Ge6Si5C3 (space group Cm, monoclinic), +2% [001] uniaxial strain | DFT-PBEsol | cell volume per atom 16.8 Å³/atom
WPt4SSe9 (space group P3m1) | r²SCAN+rVV10 | cell volume per atom 21.5 Å³/atom
HfFe2In (space group P4/mmm, tetragonal) | MACE-MPA-0 (machine-learned potential) | cell volume per atom 15.5 Å³/atom
K2ZrI4Br2 (space group I4/m) | DFT (LDA) | cell volume per atom 35.2 Å³/atom
InAlTe2 (space group Cm), -1.5% uniaxial strain along [100] | DFT-PBEsol | cell volume per atom 29.3 Å³/atom
Mo3GeSi5 (space group I4mm, tetragonal), (110) plane strained biaxially by +1% | DFT-r2SCAN | cell volume per atom 13.9 Å³/atom
CaCo2Sn2 (space group I4/mmm) | HISS | cell volume per atom 19.5 Å³/atom
rosiaite-type PbSb2O6, under 2.5 GPa pressure | WC | cell volume per atom 14.7 Å³/atom [measured: PbSb2O6 (P-31m) at ambient pressure: volume 14.49 Å³/atom (diffraction)]